Simulation summary

PET-OMAD-S (machine-learned potential) gives KSrI3 (space group P4/mbm) a GH of 3.43 GPa, an E_VRH of 9.56 GPa, a c11 of 18.01 GPa, a c12 of 17.18 GPa, a c13 of 6.21 GPa and a c33 of 41.74 GPa.
PET-OMAD-S (machine-learned potential) predicts that TaNbN2 (space group P-6m2) has a compression modulus of 305 GPa.
DFT (PBE) predicts that WMoN2 (space group P3m1) (+1% (0001) biaxial strain) has an out-of-plane strain ε⊥ for the (0001) orientation of -0.620 %.
DFT (r2SCAN) gives Na5F3Cl2 (space group R-3m) (at 3 GPa) a cell volume per atom of 15 Å3/atom.
PET-OMAD-S (machine-learned potential) gives ZrTi3Si3Ge (space group Pm) a frequency of the lowest Γ-point optical mode (negative values denote imaginary frequencies) of 137.8 cm⁻¹.
bond-order (force field) predicts that Cd2SeTe (space group P-4m2) has an energy difference ΔE with respect to the Pmc21 phase of 3.52 meV atom⁻¹.
DFT (PBEsol) gives half-Heusler lanthanum platinum bismuthide (space group F-43m) a density of 11.16 g cm⁻³, a mean distance to the closest neighbouring atom of 2.972 angstrom, a cell parameter a of 6.863 angstrom and an average La-site bond length (4 nearest neighbors) of 2.972 angstrom. Measurements on it find a = 6.867 Å.
DFT (LDA) gives InGa7Se8 (space group P3m1) (remark: doubtful: it includes the strain energy of another functional's geometry) a ΔHf of -0.6 eV per atom.
PBE+U gives Li4Cr3Ni3O12 (space group F222) a cell volume per atom of 9 Å3/atom.
DFT (r2SCAN) predicts that Ba2ZrSnO6 (space group P4/mmm) (+2.4% (001) biaxial strain) (remark: doubtful) has a directional harmonic mean hole mass ⟨1/mh*⟩⁻¹ of 1.290 m_e.
DFT (LDA) gives double perovskite Ba2FeMoO6 (space group Fm-3m) (at 4 GPa) a magnetic moment per atom of 0.4 Bohr magnetons per atom. Experimentally, Ba2FeMoO6 (Fm-3m) at ambient pressure has a saturation moment per atom of 0.372 μB (polycrystal, 10 K, SQUID magnetometry).
vdW-DF2 predicts that RuCuAl (space group F-43m) (-1.5% (111) biaxial strain) has a cell volume per atom of 16 Å3/atom.
DFT (r2SCAN) predicts that Sr2MnO3 (space group C2/c) has a largest single-site spin moment (m_max) of 4.210 μB.
MACE-MPA-0 (machine-learned potential) predicts that La2BiAlO6 (space group P4/mmm) (remark: without LO-TO splitting) has a top zone-centre optical mode of 768 cm⁻¹.
DFT (r2SCAN) predicts that MoReS2Te2 (space group Imm2) (+1% (010) biaxial strain) has a D(E) averaged from about 0.4 eV below to about 0.4 eV above EF of 0.390 states/eV per atom, a strain energy of 1.864 meV atom⁻¹ and an average in-plane stress (tensile positive) of 1.259 GPa.
TPSS predicts that Co2NiIn3 (space group P-3m1) has a magnetic moment per atom of 0.3 Bohr magnetons per atom.
DFT (PBE) predicts that Nb2VN3 (space group P-3m1) (at 3 GPa) has a D(E) averaged from about 0.2 eV below to about 0.2 eV above EF of 0.594 states/eV per atom.
PET-OMat-S (machine-learned potential) predicts that HfTiSi2 (space group Pmm2) has a ΔHf of -0.5 eV per atom.
DFT (LDA) gives ZrPtSe4 (space group P-3m1) (remark: doubtful: it includes the strain energy of another functional's geometry) a ΔHf of -0.9 eV per atom.
DFT (PBE) gives TaMnMoP3 (space group R3) (cell parameters taken from TaWMoP3) a mean distance to the closest neighbouring atom of 2.461 angstrom and an average Mn-site bond length (6 nearest neighbors) of 2.462 angstrom.
revPBE predicts that HfSiO4 (hafnium(IV) silicate) (space group Cmmm) ([001] axis strained uniaxially by +1.5%) (remark: without LO-TO splitting) has a top zone-centre optical mode of 821 cm⁻¹. In experiments on unstrained HfSiO4 (I41/amd), the highest zone-centre phonon is 1022 cm⁻¹ (powder, Raman spectroscopy).
DFT (PBEsol) gives MgMn4O8 (space group R-3m) a density of 4.608 g cm⁻³, a mean distance to the closest neighbouring atom of 1.923 angstrom, a cell parameter a of 5.593 angstrom, a lattice parameter c of 14.85 angstrom and an average Mg-site bond length (6 nearest neighbors) of 2.126 angstrom.
DFT (r2SCAN) gives Mg3Sb2P4 (space group P-43m) (+2.4% biaxial strain in the (001) plane) (remark: without LO-TO splitting) a top zone-centre optical mode of 319 cm⁻¹.
PET-OMat-S (machine-learned potential) gives zinc-blende SiGe (space group F-43m) a cell volume per atom of 22 Å3/atom.
MACE-MPA-0 (machine-learned potential) gives BiAlPAs (space group P3m1) a ΔHf of -0.1 eV per atom.
r2SCAN+D3(BJ) predicts that ScB5N6 (space group P-62m) (remark: doubtful) has a directional harmonic mean hole mass ⟨1/mh*⟩⁻¹ of 2.443 m_e.
DFT (PBEsol) predicts that Zr2S3Se (space group P3m1) has an electron effective mass of 0.53 m_e.
PET-OMAD-S+D3(BJ) (machine-learned potential) gives GeSi2N4 (space group P21/m) (+1.6% (001) biaxial strain) a strain energy of 6.795 meV atom⁻¹ and an average in-plane stress (tensile positive) of 6.128 GPa.
MACE-MPA-0 (machine-learned potential) gives ScGaN2 (space group P3m1) a GH of 42.81 GPa, an E_VRH of 113.1 GPa, a c11 of 170.4 GPa, a c12 of 71.96 GPa, a c13 of 72.98 GPa and a c33 of 170.3 GPa.
PBE+D3(BJ) predicts that InGa3Se3S (space group P3m1) (remark: without LO-TO splitting) has a top zone-centre optical mode of 300 cm⁻¹.
DFT (PBE) predicts that AuCuSn2 (space group P-3m1) ([1-100] axis strained uniaxially by -0.75%) has a mean transverse normal strain of 0.322 %.
WC predicts that Zr2FeCu3 (space group R-3m) (cell parameters taken from Zr2FePt3) has a D(E) averaged from about 0.2 eV below to about 0.2 eV above EF of 1.213 states/eV per atom, a spin polarisation of the electronic states near the Fermi level of -24.21 % and a largest single-site spin moment (m_max) of 1.968 μB.